Calculated properties

rhombohedral ordered Ga0.5Al0.5Sb in R3m by PET-OMat-S+D3(BJ) (machine-learned potential) → average volume per atom 29.0 Å3/atom
orthorhombic NbTi2ZrHfN5 in Imm2 by MACE-MPA-0 (machine-learned potential) → average volume per atom 10.9 Å3/atom
monoclinic HfSSe in P21/m by SevenNet-0+D3(BJ) (machine-learned potential) → average volume per atom 22.7 Å3/atom
monoclinic Ga2FeMnF10 in C2/m by PBE → average volume per atom 13.5 Å3/atom
orthorhombic Sn2GeSiO8 in Pmmm by PBE → average volume per atom 10.8 Å3/atom
tetragonal ZnSrNF in P4/nmm by PBEsol → average volume per atom 13.9 Å3/atom
monoclinic ordered Si0.5Sn0.5 in Cm by PBEsol → average volume per atom 26.7 Å3/atom
hexagonal AgLa3GeS7 in P63 by PET-MAD-S 1.6+D3(BJ) (machine-learned potential) → average volume per atom 22.7 Å3/atom
α-Sn in Fd-3m by PET-OMAD-S (machine-learned potential) → average volume per atom 34.8 Å3/atom; vs experiment: volume 34.19 Å³/atom (diffraction)
cubic ordered Mg0.25Cd0.75O in Pm-3m by MACE-MPA-0 (machine-learned potential) → average volume per atom 12.9 Å3/atom
rhombohedral AlScO3 in R32 by MACE-MPA-0 (machine-learned potential) → average volume per atom 10.3 Å3/atom; vs experiment: AlScO3 (Pnma): volume 9.30 Å³/atom (283 K, diffraction)
rhombohedral NiCoSi4 in R-3m by PBEsol → average volume per atom 12.6 Å3/atom
AuAlGa in F-43m by PET-MAD-S 1.6 (machine-learned potential) → average volume per atom 18.5 Å3/atom
tetragonal TaW7 in P-4m2 by PBE → average volume per atom 16.6 Å3/atom
alpha-quartz BeF2 by SevenNet-l3i5+D3(BJ) (machine-learned potential) → average volume per atom 11.0 Å3/atom; vs experiment: volume 11.21 Å³/atom (100 K, diffraction)
beta-NaFeO2-type ZnGeN2 by PET-MAD-S 1.6+D3(BJ) (machine-learned potential) → average volume per atom 11.2 Å3/atom; vs experiment: volume 11.40 Å³/atom (diffraction)